Compound; Space group; Method; Remark; Result; experiment
USb₂; P4/nmm; DFT (r2SCAN); -; "largest atomic moment 2.30 μB; magnetisation 0.00 T; size of the spin polarisation at Fermi level 0.0 %; lead of parallel spins over the best other order -42 meV per magnetic atom"; ordered moment 1.88 μB (for U)
Ir₄Mn₂YSi₂; I4/mmm; DFT (r2SCAN); -; "largest atomic moment 3.74 μB; magnetisation 0.00 T; size of the spin polarisation at Fermi level 0.0 %; lead of parallel spins over the best other order -117 meV per magnetic atom"; -
Be₃Ni₂Ti; P6/mmm; DFT (r2SCAN); -; "largest atomic moment 0.18 μB; magnetisation 0.08 T; size of the spin polarisation at Fermi level 17 %; lead of parallel spins over the best other order 7 meV per magnetic atom"; -
TcNa₃Cl₆; R3̄; DFT (r2SCAN); the magnetic order is undecided; "largest atomic moment 1.45 μB; magnetisation 0.00 T; lead of parallel spins over the best other order -1 meV per magnetic atom"; -
VCa₂O₄; Fd3̄m; DFT (r2SCAN); the magnetic order is undecided; "largest atomic moment 0.74 μB; magnetisation 0.00 T; lead of parallel spins over the best other order 0.0 meV per magnetic atom"; -
Ga₁₁Fe₂Lu₂; P4/mmm; DFT (r2SCAN); -; "largest atomic moment 2.32 μB; magnetisation 0.00 T; size of the spin polarisation at Fermi level 0.0 %; lead of parallel spins over the best other order -65 meV per magnetic atom"; -
ReRbN₃Cl₅; P1̄; r²SCAN+rVV10; -; "largest atomic moment 0.91 μB; magnetisation 0.00 T; lead of parallel spins over the best other order -97 meV per magnetic atom"; -
CuO; P4/mbm; DFT (r2SCAN); the magnetic order is undecided; "largest atomic moment 0.62 μB; magnetisation 0.28 T; size of the spin polarisation at Fermi level 29 %; lead of parallel spins over the best other order -38.8 meV per magnetic atom"; CuO (phase not stated): ordered moment 0.68 μB (for Cu, very low temperature)